First-principles data

Formula & Symmetry & Theory & Theoretical E$_{gap}$ [eV] & lab value \\
\hline
post-perovskite magnesium metagermanate & Cmcm & HISS+SOC & 5.97 & MgGeO3 (Pbca): optical gap 5.68 eV (polycrystal, 295 K, diffuse reflectance) \\